Calculated properties

With BEEF-vdW, we obtain for orthorhombic Ba3SiO [Imma] (under 1.5 GPa pressure) (remark: doubtful: the gap is so narrow that the bands may be crossed or inverted) a theoretical band gap of 0.09 eV. Measurements on Ba3SiO (orthorhombic inverse perovskite, Pnma) at ambient pressure find a band gap of 0.62 eV (ceramic, 300 K, diffuse reflectance).
With r2SCAN+D3(BJ), we obtain for Rh4Cu [I4/m] a theoretical band gap of 0.00 eV.
With r2SCAN+SOC, we obtain for tetragonal AlGaAu2Ca [I-4m2] (in the CaZn2GaAl lattice) a theoretical band gap of 0.00 eV.
Calculations on BaBeSbH [P3m1] with DD-r2SCANH yield a theoretical band gap of 2.03 eV.
With HSE06, we obtain for C49 hafnium disilicide [Cmcm] (under 4 GPa pressure) a theoretical band gap of 0.00 eV. In the lab, HfSi2 (Cmcm) at ambient pressure shows a band gap of 0 eV (metallic, no gap).
With HISS, we obtain for hexagonal ZnZr5 [P-62m] a theoretical band gap of 0.00 eV.
Calculations on rhombohedral TlLaNa2I6 [R3] (under 3 GPa pressure) with r2SCAN (remark: doubtful: two programs disagree under PBEsol) yield a theoretical band gap of 3.07 eV.
Calculations on Zn2SeTe [R3m] with DD-RSH-CAM yield a theoretical band gap of 1.72 eV. Experiment gives ZnSe0.5Te0.5 (alloy, F-43m) a band gap of 2.3 eV.
Calculations on Ga6AlP5As2 [R3m] with HSE06 yield a theoretical band gap of 2.02 eV.
Calculations on cubic ZrRb2I6 [Fm-3m] with HSE06 yield a theoretical band gap of 2.70 eV.
Calculations on hexagonal Al3CoSc3Ge2 [P-62m] with HSE06 yield a theoretical band gap of 0.00 eV.
Calculations on cubic Si3P4 [Fd-3m] with HSE12s yield a theoretical band gap of 0.00 eV.